C6H13ClN2 [Cmc21, No. 36] (1 GPa) was studied in TASK (remark: doubtful), where its hole effective mass (harmonic mean over directions) equals 6.943 m0.

Within DFT-r2SCAN, ZrV2C [Cmcm, No. 63] is found to have a cell volume per atom of 12.9 Å³ per atom.

Within optB88-vdW, BiSbSeTe2 [C2] (at 1 GPa) is found to have a cell volume per atom of 32.5 Å³ per atom.

Within r2SCANh, wolframite-type GaTaO4 [P2/c] (+1% biaxial strain in the (001) plane) is found to have a calculated VBM–CBM gap of 4.96 eV. In the lab, unstrained GaTaO4 (P2/c) shows a band gap of 4.61 eV (powder, diffuse reflectance).

Within LDA+U, RbCrS2O8 [P-3] is found to have a maximum atom-resolved spin moment of 2.871 Bohr magnetons.

ZrMo2SiC4 [P3m1, No. 156] ((11-20) biaxial strain, ε = -0.5%) was studied in DFT-HSE06, where its calculated VBM–CBM gap equals 0.00 eV.

Pb3SnO [Pm-3m, No. 221] was studied in MACE-MPA-0 (machine-learned potential), where its ΔH_f equals -0.37 eV atom⁻¹.

Within DFT-PBEsol, Ta4FeIr3 [I4/mmm, No. 139] (lattice fixed to that of Hf4FeIr3) is found to have a net spin moment of 0.25 Bohr magnetons per atom.